When Sc2CuAl2 in C2/m, no. 12 is calculated with r2SCAN, with independent particles, the extinction coefficient k of the film at 193 nm is 2.51 and the film n at 193 nm is 1.15. We ran r2SCAN meta-GGA on Ca4Ta2O9 in P-3c1 (remark: with a line 83% as strong at 339 cm⁻¹) and found that its phonon frequency ω of the strongest Raman-active mode with 120 < ω < 400 cm⁻¹ is 384 cm⁻¹. We ran r2SCAN meta-GGA on Fe7Co4Ga in P4/mmm, no. 123 and found that its volume is 11.5 Å3/atom. When CaCuSn in P63/mmc is calculated with r2SCAN meta-GGA, the volume is 22.6 Å3/atom. We ran r2SCAN+U on the (0001) surface of CsCu3O2 in P-3m1, no. 164 and found that its ionization potential is 2.58 eV. We ran r2SCAN meta-GGA on the (3-1-21) surface of KZn4Sb3O12 in R3, no. 146 and found that its surface energy σ is 1.22 J/m². When BiRu2O7 in I212121, no. 24 is calculated with r2SCAN meta-GGA, the volume is 13.2 Å3/atom. When Ag2MgSiTe4 in I-42m is calculated with r2SCAN+rVV10, the formation energy is -0.29 eV per atom. When AuTl2Bi in Cmcm is calculated with r2SCAN+rVV10, the crystallographic density Dx is 11.74 g/cm3, the formation energy ΔEcp relative to the most competing phases is 23 meV per atom, the cohesive energy is 2.78 eV per atom and the DOS at the Fermi level is 0.37 per eV per atom. We ran r2SCAN+rVV10 on cinnabar (HgS) in P3121 and found that its CB to CB+1 separation ΔE at the CBM k-point is 2.03 eV, its minimum VB1–VB2 splitting over states near the VBM is 0.00 eV, its minimum eigenvalue of the hole effective-mass tensor is 1.39 m₀, its effective hole mass mh* along the direction of largest mass is 2.99 m₀, its depth of the highest opposite-spin valence state below the valence band maximum is 0.00 eV and its splitting between the top two valence bands at the VBM is 0.27 eV. When Nb3Te4 in P63/m, no. 176 is calculated with DFT-LDA, the volume is 24.8 Å3/atom. Experimentally, it has a volume of 25.69 Å³/atom (diffraction). When BaIn2O4 in P63 is calculated with r2SCANh, the formation energy is -2.03 eV per atom.